Simulation summary

HSE06 gives V2Pt3Zn in P4/mmm (-1.5% uniaxial strain along [001]) a calculated Eg of 0.00 eV.

HSE06 gives hexagonal FeInO3 in P63/mmc (under an applied pressure of 6 GPa) (remark: not the ground state) a max. atomic spin moment ms of 4.103 Bohr magnetons.

PBEsol predicts that ordered CuTa0.25Nb0.75O3 in C2 has an enthalpy of formation of -2.01 eV per atom.

LDA predicts that Zn2CuAg in P4/mmm has a DOS within ~0.2 eV of EF of 0.245 states/eV per atom and a Fermi velocity averaged over the Fermi surface of 12.05 10⁵ m/s.

HSE06 gives ordered AgTe0.25S1.75 in P1 a calculated Eg of 2.12 eV.

r²SCAN-L gives B2 AlIr (-2.25% [001] uniaxial strain) an average volume per atom of 13.5 Å³ per atom.

r²SCAN+D3(BJ) gives ordered Hf0.5Ti0.5SeTe in P2/m an average volume per atom of 26.5 Å³ per atom.

PET-MAD-S 1.6 (machine-learned potential) gives scheelite WSrO4 in I41/a (-1.6% [110] uniaxial strain) a strain energy per atom of 1.258 meV atom⁻¹ and a uniaxial stress (+ tensile, − compressive) of -1.736 GPa.

r2SCAN gives PdPtMgSi in Pmmm an enthalpy of formation of -0.63 eV per atom.

TPSS predicts that TiHf2S3Se3 in R3 (remark: doubtful: it includes the strain energy of another functional's geometry) has an enthalpy of formation of -1.40 eV per atom.

HSE06 gives ZnBeTe2 in I-42d an average volume per atom of 25.4 Å³ per atom.

r2SCAN predicts that Ti4SiO in P2/m has an average volume per atom of 14.1 Å³ per atom.

r2SCAN predicts that Al3PSb2 in Imm2 has an average volume per atom of 26.1 Å³ per atom.

PBEsol predicts that LaMgNO in Pmc21 (remark: doubtful) has a mh* (harmonic average over directions) of 1.129 m_0.

r²SCAN+rVV10 predicts that Co3Fe2Ge in P-3m1 (-1% [0001] uniaxial strain) has a magnetic moment per atom of 1.82 Bohr magnetons per atom.

MACE-MPA-0 (machine-learned potential) gives SrH2CaO2BrCl in Cm a shear modulus (VRH average) of 7.42 GPa, a VRH-averaged elastic modulus E of 20.21 GPa, a νH of 0.363, a polycrystalline longitudinal sound velocity of 3.418 km/s, a speed of sound (shear waves, polycrystal) of 1.587 km/s and a Debye temperature derived from elastic moduli of 197.6 K.

HSE06 gives GaAgPt2 in P4/mmm (remark: doubtful: it includes the strain energy of another functional's geometry) an enthalpy of formation of -0.53 eV per atom.

SevenNet-0 (machine-learned potential) predicts that Co2FeAl in Fm-3m (+1.5% uniaxial strain along [111], other dimensions held) has a strain energy per atom of 2.417 meV atom⁻¹ and a uniaxial stress (+ tensile, − compressive) of 4.357 GPa.

r²SCAN+SOC gives Nb2Ta2V in C2/m a DOS within ~0.2 eV of EF of 1.433 states/eV per atom.

HSE06 gives In2ScS4 in Imma a calculated Eg of 0.00 eV.

PET-MAD-S 1.6 (machine-learned potential) gives Hf2ScLu3C4 in C2 a shear modulus (VRH average) of 84.25 GPa, a VRH-averaged elastic modulus E of 202.8 GPa, a highest Gamma-point phonon wavenumber of the calculated cell of 572.0 cm⁻¹, a ΔH_mix relative to Sc2HfC2 (Immm) and Lu2HfC2 (Immm) of 2.713 meV atom⁻¹, a νH of 0.203 and a polycrystalline longitudinal sound velocity of 4.776 km/s.

r2SCAN gives D022 Ni3Ta in I4/mmm (-2.4% equibiaxial strain in (001)) an a-axis length of 3.513 angstrom, a unit-cell parameter c of 7.592 angstrom, a D_calc of 12.66 g/cm^3, an avg. NN distance rNN of 2.484 angstrom, a minimum first-shell distance around Ta of 2.484 angstrom and a longest Ta bond length in the first coordination shell of 2.586 angstrom. When unstrained Ni3Ta (I4/mmm) is measured, a = 3.627, c = 7.455 Å (diffraction).

HSEsol predicts that Au2YGe2 in I4/mmm (under an applied pressure of 9 GPa) has an average volume per atom of 17.9 Å³ per atom.

r2SCAN gives Sr2MnSnO6 in I4/m a lowest optical phonon frequency at Γ (imaginary shown as negative) of 31.48 cm⁻¹.